First-principles data

| Crystal | Space group | Case | experimental value | Functional | Remark | Result |
|---|---|---|---|---|---|---|
| PbSSeSn | - | atomically thin sheet, -1.5% biaxial strain in its plane | - | DFT (LDA) | - | mean distance to the closest neighbouring atom 2.667 angstrom; height difference Δz between the highest and lowest atoms 2.873 angstrom; smallest first-neighbour distance of sulfur 2.649 angstrom; longest S bond length in the first coordination shell 2.728 angstrom |
| FNZr | F-43m | +1% uniaxial strain along [001], other dimensions held | - | HSE06@PBE | - | calculated band gap 4.83 eV |
| ordered CoGe<sub>0.4</sub>Si<sub>0.6</sub> | P4/mmm | +1% biaxial strain in the (001) plane | - | DFT-PBE | - | a-axis length 2.818 angstrom; c 14.60 angstrom; crystal density 7.507 g/cm3; mean distance to the closest neighbouring atom 2.432 angstrom; smallest first-neighbour distance of germanium 2.529 angstrom; longest Ge bond length in the first coordination shell 3.114 angstrom |
| KF | Fm-3m | - | band gap = 10.9 eV | DFT-r2SCAN | - | calculated band gap 6.58 eV |
| ordered Nb<sub>0.75</sub>Ta<sub>0.25</sub>N | Pm-3m | - | - | revPBE | doubtful | density of states within about 0.2 eV of the Fermi energy 0.422 states/eV per atom |
| RbVFeF7 | Cmcm | - | - | DFT-r2SCAN | - | largest on-site spin moment 3.980 Bohr magnetons |
| HfNb<sub>2</sub>Si<sub>4</sub>W | Pmmm | at 20 GPa | - | DFT-PBE | - | V/N 14.4 Å3/atom |
| ordered Sb<sub>2</sub>S<sub>1.5</sub>Te<sub>1.5</sub> | C2/m | +2% biaxial strain in the (001) plane | - | PBE+D3(BJ) | - | V/N 28.9 Å3/atom |
| C<sub>3</sub>Si<sub>5</sub> | C2/c | - | - | DFT-PBE | - | E<sub>f</sub> 0.15 eV per atom |
| Te<sub>2</sub>W | - | atomically thin sheet | - | HSE06@PBE | - | calculated minimum direct band gap 1.694 eV |
| Al4P2AsSb | R3m | - | - | GFN1-xTB (tight binding) | - | C<sub>44</sub> 7.34 GPa; polycrystalline Poisson's ratio ν (Hill average) 0.389; Vickers hardness (empirical model) 2.522 GPa; speed of sound (longitudinal, polycrystalline) 5.170 km/s; transverse sound velocity v<sub>t</sub> of the polycrystalline aggregate 2.207 km/s; Θ<sub>D</sub> (elastic) 264.3 K |
| La2ZnSiO6 | P4/mmm | - | - | PET-OMat-S (machine-learned potential) | without LO-TO splitting | highest optical phonon frequency at Γ 870 1/cm |
| Mg3Zn2O5 | R-3m | -3% uniaxial strain along [0001] | - | DFT-PBE | - | calculated band gap 3.15 eV |
| ordered GaTe<sub>0.5</sub>Se<sub>0.5</sub> | P3m1 | +0.8% biaxial strain in the (0001) plane | GaTe0.5Se0.5 (alloy, monoclinic, C2/m): band gap = 1.8 eV (nanostructure, photoluminescence) | HSE06@PBE | - | calculated minimum direct band gap 0.788 eV |
| Al2NP | P-4m2 | - | - | DFT-PBEsol | - | E<sub>f</sub> -0.76 eV per atom |
| GaAlP2 | P-4m2 | -0.5% biaxial strain in the (001) plane | - | GFN1-xTB (tight binding) | - | strain energy 0.357 meV/atom; average in-plane stress (σ<sub>xx</sub> + σ<sub>yy</sub>)/2 (tensile > 0) -0.514 GPa |
| full-Heusler Co<sub>2</sub>GaZr | - | - | - | DFT (LDA) | - | density of states within about 0.2 eV of the Fermi energy 0.992 states/eV per atom; ⟨v<sub>F</sub>⟩ 2.211 10⁵ m/s; spin polarization P close to the Fermi level 5.22 %; largest on-site spin moment 0.136 Bohr magnetons |
| In3AlN4 | R-3m | - | - | MACE-MPA-0 (machine-learned potential) | - | E<sub>f</sub> -0.03 eV per atom |
| RuNi2Si6 | I4/mmm | at 4.5 GPa | - | PET-OMAD-S (machine-learned potential) | - | V/N 13.2 Å3/atom |
| ordered Hf<sub>0.5</sub>Ti<sub>0.5</sub>Se<sub>2</sub> | R-3m | at 6 GPa | - | rSCAN | - | density of states within about 0.2 eV of the Fermi energy 0.490 states/eV per atom |
| Ta4WTiC6 | P3m1 | - | - | PET-OMAD-S (machine-learned potential) | - | E<sub>f</sub> -0.61 eV per atom |
| AuZr<sub>3</sub> | Pm-3n | on the lattice of Ta3Au | - | DFT-PBE | - | mean distance to the closest neighbouring atom 2.697 angstrom; average distance from the Zr site to its 14 nearest neighbors 3.044 angstrom |
| NbS<sub>4</sub>V | P-6m2 | - | - | vdW-DF-cx | - | density of states within about 0.2 eV of the Fermi energy 0.656 states/eV per atom; largest on-site spin moment 0.969 Bohr magnetons |
| InGaAlSb3 | P3m1 | - | - | PET-OMat-S (machine-learned potential) | - | V/N 32.2 Å3/atom |
| BrHSr | P4/nmm | - | volume = 21.99 Å³/atom (diffraction) | DFT (LDA) | - | V/N 20.1 Å3/atom |
| ordered AlP<sub>0.5</sub>As<sub>0.5</sub> | P3m1 | +3% biaxial strain in the (0001) plane, other dimensions held | - | MACE-MPA-0 (machine-learned potential) | without LO-TO splitting | highest optical phonon frequency at Γ 357 1/cm |
| bcc Cs | - | - | - | optB88-vdW | - | density of states within about 0.2 eV of the Fermi energy 1.308 states/eV per atom; ⟨v<sub>F</sub>⟩ 5.447 10⁵ m/s |
| ordered In<sub>0.75</sub>Ga<sub>0.25</sub>Se<sub>0.5</sub>S<sub>0.5</sub> | R3m | - | - | MS2 | - | calculated minimum direct band gap 0.841 eV |
| LaLuO<sub>3</sub> | P3m1 | - | - | PBE+D3(BJ) | doubtful | effective mass of electrons 1.28 m₀ |
| Se | C2/m | at 6 GPa | - | DFT (LDA) | doubtful | density of states within about 0.2 eV of the Fermi energy 0.220 states/eV per atom |
| CaSb2TiS6 | R3 | - | - | PBEsol+U | - | harmonic average of the effective mass of holes over crystal directions 0.546 m₀ |
| MnVC2 | P-6m2 | -1% uniaxial strain along [0001] | - | DFT (LDA) | - | density of states within about 0.2 eV of the Fermi energy 0.365 states/eV per atom; ⟨v<sub>F</sub>⟩ 2.394 10⁵ m/s; strain energy 2.063 meV/atom; σ<sub>uniaxial</sub> (tensile > 0) -7.196 GPa |